DFT results

## ZrW2VSi4 (Pmm2), pressure: 4 GPa
DFT-r2SCAN results
volume: 14.9 Å³/atom

## tetragonal SrC2 (I4/mmm)
DFT (LDA) results
volume: 17.8 Å³/atom
experiment: volume = 19.09 Å³/atom (diffraction)

## ordered Ge0.3125Si0.6875 (Pm)
Tersoff (force field) results
volume: 20.8 Å³/atom

## BiSb (F-43m)
PBE+D3 results
volume: 44.1 Å³/atom

## ordered Zr0.75Hf0.25O2 (P4/mmm), pressure: 3 GPa
DFT (LDA) results
volume: 10.4 Å³/atom

## B20 NiSi (P213)
vdW-DF2 results
volume: 12.5 Å³/atom
experiment: NiSi (Pnma): volume = 12.09 Å³/atom (diffraction)

## CdSnO2 (P4mm)
PBE+D3(BJ) results
volume: 17.0 Å³/atom

## W3Re (Pm-3n)
DFT-PBEsol results
volume: 15.6 Å³/atom